According to LDA, NbW2Mo [F-43m] (remark: without LO-TO splitting) has a highest zone-center phonon frequency of 254 cm⁻¹. According to PBEsol, ordered Cs₀.₅Rb₀.₅KAuP [Pm] has a hole mass (harmonic mean over directions) of 1.694 m_e, a shear modulus (Hill average) of 9.13 GPa, a Young's modulus (Hill average) of 24.08 GPa, a highest zone-centre vibration of the computed cell of 313.1 cm⁻¹, an energy of mixing from RbKAuP and CsKAuP in the P21/m structure of 3.138 meV/atom and a Poisson's ratio (Hill average) of 0.319. According to CHGNet 0.3.0 (machine-learned potential), germanium disulfide (GeS₂) [P3₁21] (+0.75% biaxial strain in the (0001) plane) (remark: without LO-TO splitting) has a highest zone-center phonon frequency of 334 cm⁻¹. At the r²SCAN level, CrSn₂ [P6₂22] (remark: not the ground state) shows a volume of 22.4 Å³ per atom. Measurements on CrSn2 (Fddd) find a volume of 19.60 Å³/atom (diffraction). According to LDA, Ba₂N₂H [C2/c] (remark: doubtful: it includes the strain energy of another functional's geometry) has a formation energy of -0.85 eV per atom. At the HSE06 level, Ba₃Ga₂O₆ [I4/mmm] shows a calculated smallest direct gap of 2.941 eV and a hole mass (harmonic mean over directions) of 1.163 m_e. At the PBEsol level, MgGa₂SnAs₄ [I4̄2m] shows a volume of 25.0 Å³ per atom. According to HSE06, In4Ga2N3As3 [P3m1] has a calculated band gap of 0.00 eV.